Calculated properties

PET-OMAD-S (machine-learned potential) gives HfZr2TiO8 (No. 111) a volume of 11 Å³/atom.
GFN1-xTB (tight binding) gives zinc-blende Si0.5Sn0.5 a volume of 27 Å³/atom.
PET-MAD-S 1.6 (machine-learned potential) predicts that ordered W0.6Mo0.4 (No. 69) (-1% biaxial strain in the (001) plane) has a volume of 16 Å³/atom.
DFT (PBEsol) predicts that Sc2V2PdCu (No. 123) has a volume of 16 Å³/atom.
DFT (PBE) predicts that Sc2In (No. 194) has a volume of 23 Å³/atom.
MACE-MPA-0+D3(BJ) (machine-learned potential) gives In2GeSiO7 (Cm) a volume of 13 Å³/atom.
revPBE predicts that delta-tungsten mononitride has a volume of 10 Å³/atom. Measurements on it find a volume of 10.23 Å³/atom (diffraction).
DFT (PBE) gives Ba2TiSnO6 (P4/mmm) (-0.8% biaxial strain in the (100) plane) a volume of 14 Å³/atom.
DFT (PBEsol) predicts that ordered Sn0.5Si0.5O2 (No. 82) has a volume of 18 Å³/atom.
DFT (PBE) predicts that rock-salt niobium carbide has a volume of 11 Å³/atom. When it is measured, the volume is 11.16 Å³/atom (diffraction).
PET-OMAD-S (machine-learned potential) predicts that CdHg2Te3 (No. 5) has a volume of 30 Å³/atom.
PBE+D3(BJ) gives AlB3N3P (Pmm2) a volume of 14 Å³/atom.
PBEsol+D3 gives ordered Zn0.25Cd0.75O (No. 215) a volume of 15 Å³/atom.
PET-OMat-S (machine-learned potential) gives Mo4Re (No. 12) (+1% biaxial strain in the (001) plane) a volume of 16 Å³/atom.
MACE-MPA-0 (machine-learned potential) predicts that Sc2CO (No. 187) has a volume of 14 Å³/atom.
PW91 predicts that ordered W0.75Mo0.25 (No. 12) (R-3m order) has a volume of 16 Å³/atom.
revPBE+U predicts that CuInO2 (copper indium oxide) (No. 160) has a volume of 15 Å³/atom. Experimentally, CuInO2 (R-3m) has a volume of 13.60 Å³/atom (diffraction).
DFT (PBEsol) predicts that Na2TiO3 (No. 71) has a volume of 11 Å³/atom.
PBE+U predicts that Mn4BO7 (No. 173) has a volume of 11 Å³/atom.
MACE-MPA-0 (machine-learned potential) gives Zr5CuPb3 (P63/mcm) a volume of 22 Å³/atom.
PW91 predicts that In5P3As2 (R3m) (at 3 GPa) has a volume of 27 Å³/atom.
LAK gives ordered W0.5Mo0.5Si2 (No. 3) (+1.5% biaxial strain in the (100) plane) a volume of 14 Å³/atom.
revPBE+D3(BJ) gives HgTe (mercury telluride) (No. 216) a volume of 35 Å³/atom. Measurements on it find a volume of 34.01 Å³/atom (diffraction).
PBE+D3 predicts that CuAu-ordered In0.5Ga0.5Sb has a volume of 33 Å³/atom.